magnesium bismuth vanadium oxide (Mg2BiVO6) in Cmcm, No. 63
functional: PBE+U
volume: 14 Å³/atom

MoB2 in P63/mmc, at 4 GPa
functional: rSCAN
density of states within about 0.4 eV of the Fermi level: 0.264 states/eV per atom

molybdenum cobalt silicide (MoCoSi4) in P4/mmm, No. 123
functional: SevenNet-l3i5 (machine-learned potential)
elastic constant C11: 169.3 GPa
elastic constant C12: 169.9 GPa
elastic constant C13: 165.0 GPa
elastic constant C33: 333.1 GPa
elastic constant C44: 99.67 GPa

In4TeSe2S in P3m1
functional: DFT (LDA)
remark: doubtful: the gap is so narrow that the bands may be crossed or inverted
theoretical smallest direct gap: 0.142 eV

La3Sc in Imm2, +1.2% uniaxial strain along [010]
functional: DFT (LDA)
remark: doubtful: the average over energy may be far from the value at the Fermi level itself, and can even change the other way
density of states within about 0.2 eV of the Fermi level: 1.838 states/eV per atom

CoO2, sheet, +1.6% uniaxial strain in its plane, at right angles to a shortest lattice vector
functional: WC
work function: 7.7 eV

VRu3B4 in P63/m
functional: DFT-PBE
formation energy: -0.3 eV/atom

Al7P4As2Sb in Cm, No. 8
functional: DFT-PBEsol
formation energy: -0.4 eV/atom

Zr4Al3C6 in P63/mmc
functional: SCAN
density of states within about 0.4 eV of the Fermi level: 0.086 states/eV per atom

monoclinic InGaO3 in C2/m, No. 12, at 10 GPa
functional: PET-OMat-S+D3(BJ) (machine-learned potential)
volume: 12 Å³/atom
experiment: InGaO3 (P63/mmc) at ambient pressure: volume = 11.42 Å³/atom (diffraction)

CeHf in R-3m
functional: PET-OMat-S (machine-learned potential)
bulk modulus: 61 GPa

gallium tantalum oxide (GaTaO4) in Cmc21, No. 36, -1% (010) biaxial strain
functional: DFT-PBE
longest distance from Ga to its first shell of neighbours: 2.085 Å
strain normal to the (010) plane: 0.965 %